When hexagonal Sb2Te in P-3m1 is calculated with r2SCAN+D3(BJ) (remark: without LO-TO splitting), the top zone-centre optical mode is 176 cm⁻¹. Experimentally, Sb2Te (P-3m1) has a highest zone-centre phonon of 162 cm⁻¹ (film, Raman at room temperature).
When Bi3SbIn4O12 in #6 is calculated with r²SCAN, the direction-averaged optical dielectric constant is 5.613 and the long-wavelength index of refraction (isotropic average) is 2.369.
When Tl2CdZnF6 in #123 is calculated with GGA-PBEsol (remark: without LO-TO splitting), the top zone-centre optical mode is 481 cm⁻¹.
When Al5B2P2Sb5 in #160 is calculated with SCAN0, the theoretical Eg^dir is 0.507 eV.
We ran PET-OMat-S (machine-learned potential) on ordered Ge0.4Si0.6 in #8 (remark: without LO-TO splitting) and found that its top zone-centre optical mode is 482 cm⁻¹.
When PdGeTe in #31 is calculated with optPBE-vdW, the electronic DOS in a window of about ±0.2 eV centered on the Fermi energy is 0.413 states/eV per atom.
When MgSe (magnesium selenide) in #136 (+1.6% biaxial strain in the (100) plane, other dimensions held) is calculated with PBEsol+D4, the theoretical Eg^dir is 2.424 eV. Measurements on unstrained MgSe (zinc blende, F-43m) find a band gap of 4.05 eV (300 K).
We ran SevenNet-l3i5 (machine-learned potential) on Sc4InSnC2 in #187 and found that its bulk modulus K is 88 GPa.
When hexagonal diamond Si in P63/mmc (-0.5% uniaxial strain along [0001]) is calculated with modified Tersoff (force field) (remark: without LO-TO splitting), the top zone-centre optical mode is 618 cm⁻¹. Experiment gives unstrained Si (4-layer polytype, P63/mmc) a highest zone-centre phonon of 516 cm⁻¹ (powder, Raman at room temperature).
When ScPt5Si in #123 is calculated with LDA, the electronic DOS in a window of about ±0.2 eV centered on the Fermi energy is 0.358 states/eV per atom.
We ran PET-OMat-S (machine-learned potential) on CoPt8 in #139 (remark: without LO-TO splitting) and found that its top zone-centre optical mode is 171 cm⁻¹.
When In2SnGeSe4 in #10 is calculated with HSE, the bulk modulus K is 56 GPa.
When BaCu2Te2 in #164 is calculated with GGA-PBEsol (remark: doubtful), the static relative permittivity is 17.7.
We ran r2SCAN+rVV10 on Mg3HfZr2Ni6 in #71 and found that its atomic volume is 14.7 Å³ per atom.
We ran HSE on Sc2MgSi2 in #127 (remark: doubtful: it includes the strain energy of another functional's geometry) and found that its formation energy is -0.73 eV per atom.
When K3AgBr2 in I4/mmm is calculated with GGA-PBEsol, the bulk modulus K is 13 GPa.
When MgCu2InGaS5 in #8 is calculated with HSE, the maximum zone-centre vibrational frequency of the computational cell is 395.9 cm⁻¹ and the energy relative to the composition-weighted average of MgCu2In2S5 and MgCu2Ga2S5 in their Cm forms is 3.756 meV atom⁻¹.
When Y2SSe2 in #71 is calculated with r²SCAN (remark: without LO-TO splitting), the top zone-centre optical mode is 266 cm⁻¹.
When Nb3MoS8 in #160 (+3% biaxial strain in the (0001) plane) is calculated with rVV10, the strain perpendicular to the (0001) plane is -1.621 %.
When CuBi2VO6 in C2/m is calculated with GGA-PBEsol, the electronic DOS in a window of about ±0.2 eV centered on the Fermi energy is 0.260 states/eV per atom.
We ran N12 on TiAgAl2 in Fm-3m and found that its electronic DOS in a window of about ±0.2 eV centered on the Fermi energy is 0.931 states/eV per atom and its average vF is 2.588 10⁵ m/s.
When TaAuAl in #129 is calculated with optB86b-vdW, the electronic DOS in a window of about ±0.2 eV centered on the Fermi energy is 0.493 states/eV per atom.
When elpasolite Cs2KCuF6 is calculated with r²SCAN, the wavenumber of the lowest-lying optical phonon at the Brillouin zone centre (negative if imaginary) is 68.96 cm⁻¹.
We ran r2SCAN-L on ordered ZnS0.5Se0.5 in #160 (-1% biaxial strain in the (0001) plane) and found that its ΔE vs. the undeformed cell is 2.217 meV atom⁻¹ and its half-trace of the in-plane stress tensor (compression negative) is -1.459 GPa.